Calculated properties

Cu₄TeSe₅ in I4/m | HSE06 | computed bandgap energy 0.0 eV
Mg2Ga6N in Fm-3m | HSE06 | computed bandgap energy 0.0 eV
In₄AsPSb₂ in I4̄ | HSE12s | computed bandgap energy 0.5 eV
Fe₄Ge in I4/m, spins up-up-down | BEEF-vdW | computed bandgap energy 0.0 eV
ScPb2TaO6 in P4/mbm | HSE06 | computed bandgap energy 2.9 eV
Co₂RuTa in P4/mmm | GGA-PBEsol | computed bandgap energy 0.0 eV
Al₄In₂As₅Sb in P3m1 | HSE06 | computed bandgap energy 1.1 eV
Ba2Ag2ZnO2Te2 in I4/mmm, on the lattice of Ba2Ag2ZnO2Se2 | GGA-PBEsol | computed bandgap energy 0.3 eV
Sn₄Mg₃GeO₈ in Pm, at 3 GPa | HSE06 | computed bandgap energy 0.8 eV
Pb₂ZnMg₃S₄Se₂ in P1 | TPSSh | computed bandgap energy 2.5 eV
TlFeO₃ in R3̄, +0.75% shear strain between [1-100] and [11-20] | HSE06 | computed bandgap energy 0.0 eV
In₂S₂Se in R3̄m, on the lattice of Sb2S2Se | HSE06+D3 | computed bandgap energy 1.3 eV
Re₃Ir in Pm3̄m | SOGGA | computed bandgap energy 0.0 eV
NbSiSe in P4/nmm, -0.8% biaxial strain in the (001) plane | r²SCAN+D3(BJ) | computed bandgap energy 0.0 eV
C12H30I4N2 in C2/m, at 1.5 GPa | HISS+SOC | computed bandgap energy 3.0 eV
AlScBaO₄ in Imma | HSE06 | computed bandgap energy 4.0 eV
HgCsN₃O₆ in R3 | PBEsol+D3(BJ) | computed bandgap energy 1.0 eV
MnRu₂ in P3̄m1 | GGA-PBEsol (remark: not the ground state) | computed bandgap energy 0.0 eV
Al₄CuRu in C2/m | HSE12s | computed bandgap energy 0.0 eV
Mg3LiHg2 in P4/mmm | r²SCAN | computed bandgap energy 0.0 eV
AlInO₃ in R3c, -0.5% biaxial strain in the (0001) plane | DD-r²SCANH | computed bandgap energy 5.4 eV
KSbI4 in C2/m | DD-RSH-CAM | computed bandgap energy 2.6 eV
SbAs₃Te₆ in P2₁/m, +1.2% biaxial strain in the (001) plane | r²SCAN | computed bandgap energy 0.4 eV
B20 MnGe | HSE12s | computed bandgap energy 0.0 eV; vs experimental value: band gap 0 eV (a metal, no gap)